compound & space group & system & theory & remark & result & measured \\
\hline
rhombohedral Cd1 Ge2 & R$\bar{3}$m & - & r2SCAN & - & Debye temperature from elastic wave velocities 198.7 K & - \\
tetragonal calcium sulfate (CaSO$_{4}$) & I4$_{1}$/a & - & PBEsol & without LO-TO splitting & highest optical phonon frequency at Γ 1092 cm^-1 & CaSO4 (Cmcm): highest zone-centre phonon = 1160 cm⁻¹ (Raman) \\
rhombohedral F6 Mo1 Sb1 & R$\bar{3}$ & using the MoBiF$_{6}$ cell parameters & HSE06 & - & magnetic moment 0.38 Bohr magnetons per atom & - \\
cubic Pb1 Pt1 Sr1 & P2$_{1}$3 & - & LDA & - & density of states N(E) averaged over approximately E$_{F}$ ± 0.4 eV 0.523 states/eV per atom & - \\
orthorhombic Ge1 Pd3 Sr1 & Imma & - & r2SCAN & - & volume 20.8 A^3/atom & - \\
orthorhombic N1 O3 Sr2 Ta1 & Immm & - & HSE06 & - & calculated minimum direct band gap 1.791 eV & - \\
trigonal Pt3 S3 Se7 Ti2 & P3m1 & under +3.6% shear between [11$\bar{2}$0] and [1$\bar{1}$00] & HSE06+D3(BJ) & - & calculated band gap E$_{g}$ 0.00 eV & - \\
tetragonal Cd1 Pb4 Te5 & I4/mmm & - & AM05 & - & heat of formation -0.34 eV per atom & - \\
TaRuCuPt & Pmmm & - & SevenNet-0 (machine-learned potential) & doubtful: it relaxed to a cell whose proportions differ from the given one's by over 8%; without LO-TO splitting & highest optical phonon frequency at Γ 196 cm^-1 & - \\
C11H24Cl6Ga2Te2 & P-1 & - & r²SCAN+D3(BJ) & - & heat of formation -0.39 eV per atom & - \\
Ga8P4As3Sb & P3m1 & - & PBEsol+D3(BJ) & - & calculated band gap E$_{g}$ 0.00 eV & - \\
tetragonal Ge4 Nb1 Ru5 & P4/mmm & - & HSE06 & - & heat of formation -0.41 eV per atom & - \\
trigonal Ag2 Au1 Bi1 Sn1 & P3m1 & - & PBEsol & - & lowest zone-center optical phonon frequency (negative if imaginary) 62.91 cm^-1; reflectance at 589 nm 80.19 %; index of refraction at 589 nm 1.640; k at 589 nm 5.113; index of refraction at 193 nm 0.732; k at 193 nm 1.700 & - \\
rhombohedral Os7 W6 & R$\bar{3}$m & using the W$_{6}$Fe$_{7}$ cell parameters & HSEsol & - & density of states N(E) averaged over approximately E$_{F}$ ± 0.4 eV 0.519 states/eV per atom & - \\
ScNbMnFe & P42/mmc & +4.5% biaxial strain in the (001) plane & r2SCAN & - & magnetic moment 0.92 Bohr magnetons per atom & - \\
cubic calcium fluoride (CaF$_{2}$) & Fm$\bar{3}$m & (110)-plane biaxial strain: -1.5% & HSE06 & - & volume 13.4 A^3/atom & unstrained CaF2 (Fm-3m): volume = 13.50 Å³/atom (100 K, diffraction) \\